Computed values

Formula; Space group; Case; Functional; Remark; Result; expt.
corundum-type rhodium sesquioxide; -; (0001) biaxial strain, ε∥ = +1.6%, ε⊥ = 0; PBE; -; "mean distance to the nearest neighbour 2.078 Å; shortest distance from O to its first shell of neighbours 2.078 Å; longest distance from O to its first shell of neighbours 2.099 Å"; -
GaGe2SbS5; P3m1; -; HSEsol; -; theoretical smallest direct gap 0.811 eV; -
LiZn intermetallic; Fd-3m; -; r2SCAN; -; bulk modulus 46 GPa; -
yttrium gallium aluminum phosphide (YGa2AlP4); Pm; -; MACE-MPA-0 (machine-learned potential); -; formation energy -0.55 eV per atom; -
GeSiN2O; Cm; -1.5% biaxial strain parallel to (001); PBEsol; -; volume 12.5 Å³ per atom; -
PtNiCu2 intermetallic; C2/m; -; PET-OMat-S (machine-learned potential); -; formation energy -0.10 eV per atom; -
vanadium molybdenum nitride (VMo2N3); P6_3/mmc; -; PBE; -; "density of states within about 0.4 eV of the Fermi level 0.489 states/eV per atom; energy relative to the P-6m2 order -13.21 meV/atom"; -
gallium aluminum nitride (Ga2AlN3); I-4m2; +1.5% [100]/[001] shear strain; HSE06@PBE; -; theoretical band gap 3.73 eV; Ga2AlN3 (alloy, P63mc): band gap = 4.09 eV (film, photoluminescence peak)
cubic indium(III) arsenide; F-43m; -; r2SCAN; -; volume 28.5 Å³ per atom; volume = 27.79 Å³/atom (diffraction)
Ga6In6TeS2Se9; P31m; +1.2% biaxial strain parallel to (0001); PBE+D3(BJ); -; theoretical smallest direct gap 0.329 eV; -
nickel cadmium oxide (Ni9Cd3O16); C2; -; PBE+U; -; "lattice constant a 8.252 Å; lattice constant b 8.129 Å; lattice constant c 9.308 Å; β of the conventional cell 90.40 °"; -
TaNbSeTe3; P3m1; -; LDA; doubtful: it includes the strain energy of another functional's geometry; formation energy -0.49 eV per atom; -